PBEsol+U gives BaGd2O4 (Fd-3m) a largest spin moment on one atom of 6.847 μB. PBEsol+U gives the (010) surface of In2MnNiO6 (P21/c) (8.0 Å film) a largest spin moment on one atom of 3.028 μB. r²SCAN predicts that ZnCuF5 (C2/c, #15) (remark: not the ground state) has a largest spin moment on one atom of 1.232 μB. HSE gives CoIrLaO6(11-20) surface (P312, #149) (slab thickness = 5.0 Å) a largest spin moment on one atom of 2.898 μB. GGA-PBEsol predicts that Cl substituting for O in a sheet of NiO2 (1 in 24) (remark: doubtful: differences from other cells or methods may come from unequal k-meshes, smearings or other settings) has a largest spin moment on one atom of 0.183 μB. vdW-DF-cx gives AlCuPtMn(110) surface (F-43m, #216) (slab thickness = 4.2 Å) a largest spin moment on one atom of 4.021 μB. HSE gives Te on the Cl site (Te_Cl) in KO2Cl (Cmcm, #63) (1 out of 8) (remark: doubtful: the result may have an error that comes from the set-up or the analysis) a largest spin moment on one atom of 0.158 μB. HSE gives CrInO3 (R-3, #148) a largest spin moment on one atom of 2.635 μB. When CrInO3 (Pnma) is measured, the ordered moment is 2.5 μB (for Cr, 1.5 K, neutron powder diffraction). HSE gives NiCu2SiO5 (C2/m, #12) a largest spin moment on one atom of 1.735 μB. GGA-PBEsol gives Nb on the Si site (Nb_Si) in β-Si3N4 (16.7% Nb doping) (remark: doubtful: differences from other cells or methods may come from unequal k-meshes, smearings or other settings) a largest spin moment on one atom of 0.099 μB. r²SCAN gives BiCuTlCl6 (C2, #5) a largest spin moment on one atom of 0.576 μB. r2SCAN+rVV10 gives Ag2Cr3TaS8 (R-3m) a largest spin moment on one atom of 2.918 μB.